Calculated properties

Al1 Ca2 Nb1 O6 in I4/m by MACE-MPA-0 (machine-learned potential) (remark: without LO-TO splitting) → highest optical phonon frequency at Γ 808 cm-1
Cd1 Mn2 V1 in Cmmm by DFT-r2SCAN (remark: doubtful) → mass per unit volume 7.084 g/cc, average distance from each atom to its closest neighbor 2.695 Å, average distance d_avg from Cd to the 14 nearest atoms 3.004 Å
Ba1 La1 O6 Ru1 Sr1 in R3, ε = +3% along [11-20], all other strain components zero by rev-vdW-DF2 (remark: not the ground state) → maximum spin magnetic moment on a single atom 1.951 Bohr magnetons
BaCdAu2Zn in F222 by DFT-PBEsol → average DOS within approximately ±0.4 eV of the Fermi level 0.447 states/eV per atom, max. Γ phonon freq. (computed cell) 146.9 cm-1
Al6 Sc1 Y1 in P-6m2 by r2SCAN+SOC → average DOS within approximately ±0.2 eV of the Fermi level 0.348 states/eV per atom
Cu2 S3 Si1 in Cmc21, -1% biaxial strain parallel to (001) by DFT-PBEsol → computed bandgap 1.15 eV [experiment: unstrained Cu2 S3 Si1 (Cc): band gap = 2.56 eV (powder)]
Sn3Pt2S8Se2 in P3m1 by optPBE-vdW → V/N 23.1 Å³/atom
ordered HgSi0.25Ge0.75Te in P3m1, -2.25% biaxial strain parallel to (0001) by DFT-HSE06 (remark: doubtful) → energy relative to the unstrained structure 3.160 meV per atom